[HSE06 hybrid DFT] cesium tungstate [Pnma]: calculated direct band gap = 6.40 eV
[HSE06 hybrid DFT] Be4MgS5 [Cmc21]: calculated direct band gap = 5.03 eV
[HSE06 hybrid DFT] Bi5O4S2Cl3 [I4mm]: calculated direct band gap = 1.31 eV
[HSE06 hybrid DFT] AlGeSbO6 [P312]: calculated direct band gap = 3.48 eV, calculated density = 6.13 g/cm3, decomposition energy (negative if stable) = 56 meV atom⁻¹
[HSE06 hybrid DFT] Mg7H12F2 [C2/m]: calculated direct band gap = 6.00 eV, calculated density = 1.14 g/cm3
[rev-vdW-DF2] MgPbSe2 [P3m1]: calculated direct band gap = 1.65 eV
[HSE06 hybrid DFT] CuBO2 [R-3m]: calculated direct band gap = 3.29 eV, calculated density = 5.90 g/cm3, decomposition energy (negative if stable) = 782 meV atom⁻¹
[HSE06 hybrid DFT] cesium tetraperoxotantalate [I-42m]: calculated direct band gap = 5.59 eV, calculated energy gap including spin-orbit interaction = 5.43 eV
[HSE06 hybrid DFT] lead cyanamide [C2/m]: calculated direct band gap = 2.34 eV
[HSE06 hybrid DFT] tin niobate [R3]: calculated direct band gap = 3.27 eV
[HSE06 hybrid DFT] glaserite-type V2TmK3O8 (remark: 4f levels left out): calculated direct band gap = 5.10 eV
[HSE06 hybrid DFT] Tl2RbBrCl2 [P4/mmm]: calculated direct band gap = 3.64 eV
[HSE06 hybrid DFT] indium monosulfide [Cmc21]: calculated direct band gap = 2.49 eV, calculated density = 4.07 g/cm3; vs experiment: InS (orthorhombic, Pnnm): smallest direct gap = 2.58 eV (single crystal, 10 K, optical absorption), density = 5.2 g/cm³ (298 K)
[HSE06 hybrid DFT] lanthanum oxyiodide [P4/nmm]: calculated direct band gap = 4.64 eV; vs experiment: optical gap = 4.82 eV (powder, diffuse reflectance edge)
[HSE06 hybrid DFT] ZnSrOSe [P63mc]: calculated direct band gap = 3.19 eV
[HSE06 hybrid DFT] Ge2Sb2Se3S2 [P-3m1]: calculated direct band gap = 0.32 eV, calculated energy gap including spin-orbit interaction = 0.24 eV